| compound | symmetry | system | theory | result | measured |
|---|---|---|---|---|---|
| PtMnSe₂S₂ | Cm | 1/1 superlattice | rev-vdW-DF2 | highest spin magnetic moment among all atomic sites 2.770 Bohr magnetons | - |
| Y4PdPtAl2 | Pmm2 | 1 + 1 superlattice | PET-OMat-S (machine-learned potential) | Voigt–Reuss–Hill shear modulus 17.55 GPa; isotropic Young's modulus in the Voigt–Reuss–Hill (VRH) scheme 48.60 GPa; ν_VRH 0.385; vL (polycrystal) 3.878 km s⁻¹; shear sound speed (polycrystalline) 1.679 km s⁻¹; elastic Debye temperature θD 196.6 K | - |
| Hg₄Mg₂S₄TeSe | Cm | - | PET-OMat-S (machine-learned potential) | atomic volume 28 Å3/atom | - |
| tetragonal lanthanum vanadate | I4₁/amd | - | PBEsol | atomic volume 15 Å3/atom | LaVO4 (P21/c): volume 13.90 Å³/atom (293 K, diffraction) |